| formula | symmetry | system | method | remark | result | expt. |
|---|---|---|---|---|---|---|
| CuLaCa2 | #99 | Au on the Cu site, 1-in-8 replacement | DFT-r2SCAN | - | unit-cell edge length a 3.667 Å; unit cell dimension c 9.686 Å; ⟨d⟩ from the doped site to its 8 NNs 3.142 Å; relative variation of the volume per atom 0.573 % | - |
| Pt5PdZn4 | P4/mmm | - | HISS | - | density of states within about 0.2 eV of the Fermi energy 0.278 states/eV per atom | - |
| Ca2Rh3As | R-3m | neutral B interstitial, 24-atom cell | AM05 | - | density of states within about 0.4 eV of the Fermi energy 0.515 states/eV per atom | - |
| CoMgLi2F6 | #146 | Pb on the Li site (6-fold site), 1-in-8 replacement | DFT-r2SCAN | - | net μ_spin per cell 11 μ_B; largest atomic spin magnetic moment 2.558 μ_B | - |
| Ru3Mn | #59 | - | DFT-r2SCAN | - | mean atomic volume 12.8 Å³ per atom | - |
| Zn2KRbP2 | #164 | (11-20) facet, 10.1 Å thick film | DFT-r2SCAN | - | E_vac − E_CBM 2.23 eV | - |
| Ni2PdFe2Mn | #123 | (110) facet, 5.5 Å thick film | DFT-PBEsol | - | density of states within about 0.2 eV of the Fermi energy 0.889 states/eV per atom; electron spin polarization in an energy window around EF -49.31 %; largest atomic spin magnetic moment 3.857 μ_B | - |
| ZnCd2S2Te | #156 | Hg on the Cd site (next to 4 S), 1-in-8 replacement | DFT-HSE06 | - | theoretical largest gap near EF 0.464 eV; theoretical HOMO-LUMO energy gap ΔEHL 0.464 eV | - |
| Mg3Ge2 | P4/mbm | - | DFT-PBEsol | - | mean atomic volume 19.8 Å³ per atom | - |
| ScGeTe4 | #36 | two-dimensional crystal, 1 layer thick | rev-vdW-DF2 | - | work function Φ 5.09 eV | - |
| Pt2Te | #194 | (0001) facet, 13.0 Å thick film | DFT-PBEsol | - | theoretical E_gap 0.00 eV | - |
| Pb5Sn7Au2Ni6 | #6 | - | DFT-r2SCAN | - | density of states within about 0.4 eV of the Fermi energy 0.408 states/eV per atom; mixing enthalpy with respect to R-3m Ni3AuSn6 and R-3m Ni3AuPb6 18.56 meV/atom | - |
| TaInO4 | #12 | (001) facet, 13.2 Å thick film | DFT-PBEsol | - | theoretical minimum direct band gap 2.763 eV | - |
| Ni6PdCo3 | #11 | - | DFT-r2SCAN | - | density of states within about 0.4 eV of the Fermi energy 0.972 states/eV per atom; electron spin polarization in an energy window around EF -71.01 %; largest atomic spin magnetic moment 2.027 μ_B | - |
| CoIrMnGe | #216 | Sn on the Ge site, doped with 25% tin | DFT (LDA) | - | density of states within about 0.4 eV of the Fermi energy 0.526 states/eV per atom; electron spin polarization in an energy window around EF 12.55 %; net μ_spin per cell 19.98 μ_B; largest atomic spin magnetic moment 3.248 μ_B | - |
| Au2CaBaAs2 | #164 | (11-20) facet, 4.5 Å thick film | optB88-vdW | - | ionization energy 3.77 eV | - |
| CdPb2Te3 | #71 | - | vdW-DF-C09 | - | density of states within about 0.4 eV of the Fermi energy 0.202 states/eV per atom | - |
| WC-type HfS | - | P on the S site, 1-in-18 replacement | DFT-HSE06 | doubtful: it includes the strain energy of another functional's geometry | substitution energy 0.42 eV | - |
| Hf4S3Se5 | P3m1 | - | rMGGAC | - | theoretical largest gap near EF 1.009 eV; theoretical HOMO-LUMO energy gap ΔEHL 1.009 eV | - |
| AlZnCa | #44 | (100) facet, 4.5 Å thick film | DFT-HSE06 | - | theoretical E_gap 0.00 eV | - |
| L12 InPt3 | - | - | r2SCAN+D3(BJ)+SOC | - | mean atomic volume 15.9 Å³ per atom | volume 15.86 Å³/atom (diffraction) |
| Bi2Ge2O7 | #12 | (110) facet, 5.7 Å thick film | DFT (LDA) | - | theoretical E_gap 2.69 eV | - |
| SnCd2Pb4Te7 | #8 | Ag on the Pb site (site 2 of 4), 1-in-12 replacement | MACE-MPA-0 (machine-learned potential) | - | substitution energy 1.00 eV | - |
| TaRb3Se2Po2 | #42 | (110) facet, 21.2 Å thick film | DFT-r2SCAN | - | E_vac − E_CBM 3.19 eV | - |